chalcopyrite ZnGeAs2 [I-42d] / PBE+D3(BJ) / computed minimum direct energy gap 0.202 eV; vs lab value: band gap 1.16 eV (chalcopyrite)
antifluorite potassium sulphide / GW (G0W0@PBEsol) / computed minimum direct energy gap 4.053 eV
cubic ordered Hf₀.₇₅Zr₀.₂₅O₂ [Pm3̄m, No. 221] / GW (G0W0@PBE) / computed minimum direct energy gap 4.832 eV
rhombohedral magnesium peroxide [R3̄m, No. 166] / GW (G0W0@LDA) / computed minimum direct energy gap 5.207 eV; vs lab value: MgO2 (Pa-3): optical gap 4.41 eV (nanostructure, UV-Vis absorption)
orthorhombic As₂BIn₂Sb [Imm2, No. 44] / LDA / computed minimum direct energy gap 0.180 eV
zincblende aluminum phosphide / HSEsol / computed minimum direct energy gap 4.122 eV; vs lab value: smallest direct gap 3.56 eV (300 K)
trigonal ordered In₀.₁₂₅Ga₀.₈₇₅Se [P3m1, No. 156], (0001) in-plane biaxial strain of -4.5%, no out-of-plane cell relaxation / HSE06@PBE / computed minimum direct energy gap 2.266 eV
orthorhombic silica [C222₁, No. 20], +2% (001) biaxial strain / HSE06@PBE / computed minimum direct energy gap 7.421 eV; vs lab value: unstrained SiO2 (P42/mnm): optical gap 8.75 eV (single crystal, 290 K, optical absorption threshold)